According to DFT (PBEsol), a neutral missing Zn atom (V<sub>Zn</sub>) in Ni<sub>2</sub>Zn<sub>2</sub>SbAs (P4mm, no. 99) (cell size N<sub>atoms</sub> = 24) has a density of states within about 0.4 eV of the Fermi level of 0.432 states/eV per atom.
At the DFT (PBE) level, Nb at the Ta position (Nb<sub>Ta</sub>) in TiTaSi<sub>4</sub> (F222, no. 22) (with 25% niobium) shows a density of states within about 0.4 eV of the Fermi level of 0.292 states/eV per atom.
At the PBE0@PBE level, a 2D sheet of WMoS<sub>4</sub> (Pmma, no. 51) (number of layers: 3) shows an ionization potential of 5.79 eV.
According to DFT (PBE), Li<sub>2</sub>Ag<sub>5</sub> (C2/m, no. 12) has a lattice constant a of 9.683 Å, a lattice constant b of 2.894 Å, a lattice constant c of 8.602 Å, a density of 7.661 g/cm³, a mean distance to the nearest neighbour of 2.816 Å and a β of the conventional cell of 95.74 °.
At the PET-OMat-S (machine-learned potential) level, Mn3Ir (P63/mmc) shows a volume of 11.6 Å³/atom.
At the PET-MAD-S 1.6 (machine-learned potential) level, a (100) slab of MnP-type RuP (t<sub>film</sub> = 11.0 Å) shows a surface energy of 2.26 J/m2.
According to DFT (PBE), Bi<sub>2</sub>Sb<sub>2</sub>Se<sub>3</sub>Te<sub>3</sub> (Cm, no. 8) has a shortest distance between two atoms of 2.826 Å.
At the PBE+D3(BJ) level, a (001) slab of FeB-type LaSi (t<sub>film</sub> = 8.9 Å) shows a density of states within about 0.2 eV of the Fermi level of 0.949 states/eV per atom.
According to SCAN, a (010) slab of Ga<sub>2</sub>AlPAs<sub>2</sub> (Cm, no. 8) (t<sub>film</sub> = 5.9 Å) (remark: doubtful: it includes the strain energy of another functional's geometry) has a surface energy of 0.88 J/m2.
At the DFT (PBE) level, the (110) surface of Ta (Im-3m) (11.7 Å film) shows a density of states within about 0.2 eV of the Fermi level of 1.360 states/eV per atom.
According to SevenNet-0 (machine-learned potential), AgInTe2 (R3m) (remark: doubtful: it relaxed to a cell whose proportions differ from the given one's by over 8%) has a formation energy of -0.13 eV/atom. Measurements on AgInTe2 (I-42d) find a formation enthalpy of -115 kJ/mol (at 298 K, by electromotive force measurements).
At the DFT (PBE) level, Hf<sub>3</sub>GeSi<sub>4</sub>O<sub>16</sub> (P1, no. 1) shows a calculated band gap of 4.80 eV.